[HISS+SOC] Na3Li3TePo2 (Imm2), +1.5% axial strain in the [001] direction: calculated VBM–CBM gap = 2.09 eV
[HSE06] wolframite-type NiMoO4 (P2/c), -3% biaxial strain in the (001) plane (remark: not the ground state): calculated VBM–CBM gap = 2.76 eV; vs experiment: unstrained NiMoO4 (P2/c): band gap = 1.7 eV (polycrystal, 295 K, optical reflectance edge)
[PBEsol+D3(BJ)] In4N2PSb (P3m1): calculated VBM–CBM gap = 0.00 eV
[HSE06] Hf2GaN (R-3m): calculated VBM–CBM gap = 0.00 eV
[HSE06+D3(BJ)] Te4Bi3AsSe2 (Cm): calculated VBM–CBM gap = 0.32 eV
[PBEsol] W2NbMo (P-1): calculated VBM–CBM gap = 0.00 eV
[HISS+SOC] BeAgVO4 (I-4): calculated VBM–CBM gap = 4.22 eV
[r²SCAN+rVV10] ZrSnS2Se2 (Pm): calculated VBM–CBM gap = 0.00 eV
[r²SCAN] Ir5Ni (P4/mmm): calculated VBM–CBM gap = 0.00 eV
[LDA] CsYTeSe (R3m): calculated VBM–CBM gap = 1.29 eV
[LDA] ZrMoRu (I4mm), on the lattice of ZrTaRu: calculated VBM–CBM gap = 0.00 eV
[evGW0@r²SCAN] HgSc2Se2Te2 (C2), lattice parameters set to HgGa2Se2Te2 values: calculated VBM–CBM gap = 2.16 eV